DFT results

compound & symmetry & case & observed & functional & remark & result \\
\hline
Al$_3$PtNi$_2$Th$_3$ & P$\bar{6}$2m, #189 & - & - & r2SCAN & - & V/N 20.0 Å3/atom \\
TiMo3Sn & R3m & no spin & - & r2SCAN & - & mass density 9.15 g cm⁻³; cohesive energy E$_c$ 5.03 eV per atom; DOS at E$_F$ 0.403 per eV per atom \\
AlFeSm & Amm2, #38 & - & - & r2SCAN & - & ΔE$_f$ -0.25 eV per atom \\
HfMgLi$_2$O$_4$ & I$\bar{4}$m2, #119 & - & - & r2SCAN & - & V/N 9.8 Å3/atom \\
AlGa$_2$Mn$_3$Y$_3$ & P$\bar{6}$2m, #189 & - & - & r2SCAN & - & mass density 5.30 g cm⁻³; ΔE vs. competing phases 3 meV/atom; cohesive energy E$_c$ 3.95 eV per atom; DOS at E$_F$ 0.30 per eV per atom \\
Au$_3$RbCs$_2$ & P$\bar{3}$m1, #164 & - & - & r2SCAN & - & ΔE$_f$ -0.34 eV per atom \\
Be$_2$CO$_4$ & I$\bar{4}$2d, #122 & - & - & PBE & - & shear modulus 142 GPa; E 350 GPa \\
AgCoF4 & Cmmm & - & - & r2SCAN+U & - & ΔE$_f$ -1.83 eV per atom \\
RbCoGe2O6 & P-31m & - & - & HSE06 & - & calculated energy gap 4.97 eV \\
HgNa$_3$ & Fm$\bar{3}$m, #225 & - & HgNa3 (phase not stated): formation enthalpy = -11.1 kcal/mol & PBE & - & ΔE$_f$ -0.15 eV per atom \\
CrCa$_2$F$_6$ & Imma, #74 & - & - & PBE & - & maximum local magnetic moment 2.66 Bohr magnetons; magnetisation μ$_{0M}$ 0.00 T; E(lowest non-FM order) − E(FM) -274 meV per magnetic atom \\
MnF$_3$ (manganic fluoride) & P312, #149 & - & - & HSE06 & - & bandgap calculated with the HSE06 hybrid functional 1.70 eV \\
CeRh4In3 & P4/mmm & - & - & PBE & - & V/N 18.0 Å3/atom \\
MnLa$_2$LiO$_6$ & Fm$\bar{3}$m, #225 & - & - & r2SCAN+U & - & V/N 11.2 Å3/atom \\
BiNaO$_2$ & P4$_2$mc, #105 & - & - & HSE06 & - & calculated energy gap 2.38 eV \\
RbPO$_3$ (rubidium polyphosphate) & Pnma, #62 & - & - & HSE06 & - & calculated energy gap 6.58 eV \\
TbTlP$_2$Se$_6$ & P2$_1$, #4 & - & - & HSE06+D3 & 4f levels left out & calculated minimum vertical gap between the valence and conduction bands 2.22 eV \\
TlBI$_4$ & I$\bar{4}$, #82 & - & - & r2SCAN & - & magnetic moment per atom 0.00 μ_B/atom \\
Ag$_2$RbBS$_3$ & Pmmn, #59 & - & - & an optimally tuned hybrid (PBE-based) & - & tuned short-range Hartree–Fock exchange fraction 29.3 %; spread of the Wannier function used for tuning 2.05 Å² \\
Sn$_2$TiO$_4$ & P4$_2$/mbc, #135 & - & - & DD-r2SCANH with spin-orbit coupling & - & smallest vertical gap relative to the band gap E$_g$, both from DD-r2SCANH 0.03 eV \\
V$_3$Ti$_2$Mn$_3$O$_{12}$ & P1, #1 & - & - & r2SCAN+rVV10 & - & ΔE$_f$ -2.68 eV per atom \\
Ga$_2$CoMn & I4/mmm, #139 & - & Ga2CoMn (Fm-3m): saturation moment per atom = 0.335 μB (5 K, magnetometry) & r2SCAN & - & maximum local magnetic moment 3.50 Bohr magnetons; magnetisation μ$_{0M}$ 0.00 T; magnitude of the spin polarisation of the Fermi-level density of states 0.0 %; E(lowest non-FM order) − E(FM) -82 meV per magnetic atom \\
Mn$_4$CdLa$_3$O$_{12}$ & R$\bar{3}$c, #167 & - & - & r2SCAN+U & - & V/N 11.7 Å3/atom \\
LiFeO$_2$ (lithium iron dioxide) & P$\bar{4}$m2, #115 & - & LiFeO2 (cubic, Fm-3m): density = 4.368 g/cm³ (single crystal) & r2SCAN+U & - & mass density 3.62 g cm⁻³ \\
CsRbSr2F6 & Fm-3m & - & - & HSE06 & - & calculated energy gap 8.06 eV \\
Fe2MnGe & Fm-3m & - & Fe2MnGe (alloy, P63/mmc): saturation moment per atom = 1.375 μB (saturation magnetization) & PBE & - & magnetic moment per atom 0.00 μ_B/atom \\
KAgI2 & I-42d & - & - & r2SCAN+rVV10 & - & calculated minimum vertical gap between the valence and conduction bands 2.24 eV \\
ordered W$_{0.5}$Mo$_{0.5}$Pt & Pmm2, #25 & - & - & r2SCAN & - & shear modulus 155.2 GPa; E 399 GPa \\
EuBe3Al2O7 & R3m & - & - & r2SCAN & - & maximum local magnetic moment 6.84 Bohr magnetons; magnetisation μ$_{0M}$ 0.70 T; E(lowest non-FM order) − E(FM) 2 meV per magnetic atom \\
monoclinic wolframite-type CuWO4 & P2/c & - & CuWO4 (triclinic cuproscheelite, P-1): ordered moment = 0.67 μB (for Cu) & r2SCAN & - & maximum local magnetic moment 0.68 Bohr magnetons; magnetisation μ$_{0M}$ 0.00 T; E(lowest non-FM order) − E(FM) -12 meV per magnetic atom \\
KFeF$_4$ (potassium tetrafluoroferrate(III)) & Cmc2$_1$, #36 & - & - & HSE06 & - & calculated minimum vertical gap between the valence and conduction bands 5.16 eV \\
Mo$_4$GdC$_4$ & I4/m, #87 & - & - & r2SCAN & - & mass density 8.53 g cm⁻³; ΔE vs. competing phases -21 meV/atom; cohesive energy E$_c$ 6.59 eV per atom; DOS at E$_F$ 0.51 per eV per atom \\